- zinc(II) chloride, atomically thin sheet, +2% biaxial strain in its plane: revPBE+D3(BJ) strain-induced change in total energy 4.547 meV atom⁻¹, avg. in-plane σ$_{2D}$ (tension > 0) 1.097 N/m
- Si$_{6}$C$_{5}$Ge (Cm, No. 8), -1.2% biaxial strain in the (001) plane: PBE cell parameter a 14.06 angstrom, lattice parameter b 3.134 angstrom, lattice parameter c 6.572 angstrom, crystallographic density D$_{x}$ 3.548 g/cm^3, mean nearest-neighbour distance 1.932 angstrom, shortest Ge–X distance (X in the first shell) 2.238 angstrom
- TiWCu2 (P4/mmm): PET-OMat-S (machine-learned potential) c$_{44}$ 99.96 GPa, polycrystalline Poisson's ratio ν (Hill average) 0.344, speed of sound (longitudinal, polycrystalline) 4.820 km/s, transverse acoustic velocity v$_{T}$ in polycrystalline form 2.354 km/s, elastic-constant Debye temperature T$_{D}$ 326.0 K
- ordered SnS$_{0.5}$Se$_{0.5}$ (R-3m, No. 166): PBE volume per atom 26 A^3/atom
- AlGaO$_{3}$ (Cm, No. 8), +1% biaxial strain in the (001) plane: PBE+D3(BJ) conduction-band effective mass 0.30 m_e
- CrTiC$_{2}$ (R-3m, No. 166), +2% uniaxial strain along [11-20]: MACE-MPA-0 (machine-learned potential) strain-induced change in total energy 3.891 meV atom⁻¹, σ (uniaxial, tension positive) 6.963 GPa
- MoZrN$_{2}$ (P4/mmm, No. 123): PBEsol B$_{0}$ 306 GPa
- AlGa$_{5}$P$_{3}$Sb$_{3}$ (P3m1, No. 156): PBE volume per atom 25 A^3/atom
- SiGe (P3m1): PBE (remark: without LO-TO splitting) highest phonon wavenumber at q = 0 (without LO–TO splitting) 466 cm⁻¹ [lab value: Si0.5Ge0.5 (diamond-type random alloy, Fd-3m): highest zone-centre phonon 490 cm⁻¹ (film, 300 K, Raman scattering)]
- V$_{2}$LaLiO$_{7}$ (I-4m2, No. 119), +2% uniaxial strain along [110]: PBEsol strain-induced change in total energy 2.886 meV atom⁻¹, σ (uniaxial, tension positive) 3.906 GPa
- rutile-type silicon(IV) oxide: MACE-MPA-0 (machine-learned potential) volume per atom 8 A^3/atom [lab value: volume 7.77 Å³/atom (diffraction)]
- cubic perovskite caesium cadmium fluoride (Pm-3m, No. 221), +2.4% shear strain between [001] and [110]: PBE static k value 10
- Al$_{3}$B$_{5}$P$_{8}$ (P3m1, No. 156): PBE+D3(BJ) enthalpy of formation 0.0 eV atom⁻¹
- CdI2-type anhydrous magnesium chloride, +1% biaxial strain in the (0001) plane: HSE06@PBE calculated E$_{g}$ (direct) 6.787 eV [lab value: unstrained MgCl2 (R-3m): band gap 7.5 eV (estimated from Cl K X-ray emission and absorption spectra)]
- Ti$_{2}$LaBaO$_{6}$ (Fm-3m, No. 225), +1.12% shear strain between [001] and [110]: r2SCAN N(E) within ~0.2 eV of E$_{F}$ 0.271 states/eV per atom, strain-induced change in total energy 0.507 meV atom⁻¹, shear stress τ 1.166 GPa
- ScAlSb2 (P4/mmm): HSE06 calculated VBM–CBM gap 0.0 eV